With r2SCAN meta-GGA, we obtain for FrBe2F5 (C2) an average Bader charge of Fr of 0.96 e, an average Bader charge of Be of 1.79 e and an average Bader charge of F of -0.91 e.

Calculations on the lithium lead chromium chloride LiPbCrCl₆ (P-31c) with r²SCAN+U shifted to the HSE06 gap yield an ordinary refractive index at 589 nm of 2.05 and a n (E ∥ c, λ = 589 nm) of 2.08.

With r²SCAN+rVV10, we obtain for ordered La₃AsSe₀.₅S₁.₅ (C2/m) an absorption cross section per unit volume of a small sphere in water from 400 to 700 nm of 13 μm²/μm³ and an absorption cross section per unit volume of a small sphere in water from 700 to 1350 nm of 29 μm²/μm³.

Calculations on the thallium strontium selenide Tl₂SrSe₂ (R-3m) with r²SCAN with spin–orbit coupling yield a magnitude of the valence-band spin splitting of 0.00 meV, a linear spin-splitting coefficient for holes of 0.00 eV Å, a conduction-band spin splitting of 0.00 meV and a k-linear conduction-band spin-splitting coefficient of 0.00 eV Å.

Calculations on the vanadium ruthenium silicide V₃Ru₃Si₂ (R3m) with r2SCAN meta-GGA yield a reflectivity at 450 nm of 60 %, a reflectivity at 550 nm of 56 %, a reflectivity at 633 nm of 55 % and a reflectivity at 650 nm of 55 %.

With r2SCAN meta-GGA, we obtain for Dy3Ag4Sn4 (Immm) a Fermi-level density of states g(EF) in the presence of SOC of 0.21 per eV per atom.

Calculations on the thallium manganese indium bromide TlMnInBr₆ (P-31c) with r²SCAN+U+rVV10 yield a mean Bader atomic volume of thallium of 32.7 Å^3, a mean Bader atomic volume of manganese of 12.3 Å^3, a mean Bader atomic volume of indium of 15.2 Å^3 and a mean Bader atomic volume of bromine of 38.1 Å^3.

With r2SCAN meta-GGA, we obtain for the titanium carbide Ti₃C₂ (C2/m) a single-crystal elastic constant C44 of 113 GPa, a single-crystal elastic constant C55 of 121 GPa, a single-crystal elastic constant C66 of 137 GPa, a single-crystal elastic constant C15 of 10.5 GPa, a single-crystal elastic constant C25 of -4.5 GPa and a single-crystal elastic constant C35 of 2.8 GPa.

Calculations on LuCu₅ intermetallic (F-43m) with r2SCAN meta-GGA yield a formation energy per atom of -0.19 eV/atom. As measured, LuCu5 (F-43m) has a formation enthalpy of -112.8 kJ/mol (powder, direct synthesis calorimetry).

Calculations on the sodium indium gallium iodide NaInGa₂I₄ (P2/m) with r²SCAN+rVV10 shifted to the HSE06 gap yield a computed offset of the absorption onset above the band gap of 0.22 eV, a photon energy hν at the 10 per micron onset of direct absorption of 2.65 eV, an absorption coefficient at 589 nm from direct transitions of 3.2 per μm and an ideal solar conversion efficiency of a 0.5 micron thick PV cell without phonon-assisted absorption of 25.5 %.

Calculations on C₄H₄N₆S₂ (C2/c) with r²SCAN+rVV10 yield an electron effective mass at 17° from the normal to the bc plane of 4.3 m_0 and a me*[010] of 21 m_0.

With GW (G0W0@r²SCAN), we obtain for the yttrium fluoride YF₃ (Cmcm) a computed direct band gap of 12.17 eV, a quasi-particle pole strength at the valence band top of 0.81, a Z(CBM) of 0.86, a computed electronic band gap Eg with SOC included of 12.03 eV and a computed SOC-corrected minimum direct gap of 12.17 eV.